Calculated properties

When monoclinic La2O2(O2) (space group C2/m) is calculated with r²SCAN, the compression modulus is 128 GPa.

We ran r²SCAN on tetragonal lithium calcium silicate (Li2CaSiO4) (space group I-42m) and found that its compression modulus is 103 GPa.

We ran r²SCAN on orthorhombic zirconium digermanide (ZrGe2) (space group Cmcm) and found that its compression modulus is 117 GPa.

We ran r²SCAN on hexagonal EuAu5 (space group P6/mmm) and found that its compression modulus is 109 GPa.

We ran GGA-PBE on NdIr2B2 (space group Fddd) and found that its compression modulus is 192 GPa.

When tetragonal ScMg2Si2 (space group P4/mmm) is calculated with r²SCAN, the compression modulus is 74 GPa.

When orthorhombic TiCoSi (space group Pnma) is calculated with r²SCAN, the compression modulus is 186 GPa.

We ran r²SCAN on TiRuP (space group Pnma) and found that its compression modulus is 232 GPa.

We ran r2SCAN+rVV10 on Na5Mg2Mn5O14 (space group Cmcm) and found that its compression modulus is 108 GPa.

When tetragonal Ti4O5 (space group I4/m) is calculated with GGA-PBE, the compression modulus is 201 GPa.

We ran r²SCAN on MgNiSi (space group Cmcm) (no spin) and found that its compression modulus is 132 GPa.

We ran r²SCAN on hexagonal LaMgGa (space group P-62m) and found that its compression modulus is 53 GPa.

When hexagonal Cr2MnSb3 (space group P63/mcm) is calculated with r²SCAN, the compression modulus is 68 GPa.

We ran r²SCAN on rhombohedral Gd2IrPt3 (space group R-3m) and found that its compression modulus is 183 GPa.

Measurements on MnB2 (P6/mmm) find a bulk modulus of 169.9 GPa (powder, X-ray diffraction in a diamond anvil cell). When AlB2-type MnB2 (space group P6/mmm) is calculated with r²SCAN, the compression modulus is 196 GPa.

When AgBi2O2I3 (space group I4/mmm) is calculated with r2SCAN+rVV10, the compression modulus is 43 GPa.

We ran r²SCAN on EuAl2Ge2 (space group P-3m1) and found that its compression modulus is 63 GPa.

When KRh2Ge2 (space group I4/mmm) is calculated with r²SCAN, the compression modulus is 39 GPa.

Measurements on P2O5 (amorphous) find a bulk modulus of 24.8 GPa (293 K). When O-form phosphorus pentoxide is calculated with r2SCAN+rVV10, the compression modulus is 50 GPa.

We ran r²SCAN on tetragonal Li2MoAl (space group P4/nmm) and found that its compression modulus is 30 GPa.

When orthorhombic Y4NiPt3 (space group Pmm2) (non-spin-polarized) is calculated with r²SCAN, the compression modulus is 101 GPa.

When orthorhombic Au2TlP2 (space group Cmcm) is calculated with r2SCAN+rVV10, the compression modulus is 88 GPa.

As measured, MoN (P63mc) has a bulk modulus of 360 GPa (polycrystal, ultrasonic velocities). When WC-type molybdenum mononitride is calculated with r²SCAN, the compression modulus is 371 GPa.

When hexagonal Mg2InGaO5 (space group P63mc) is calculated with r²SCAN, the compression modulus is 156 GPa.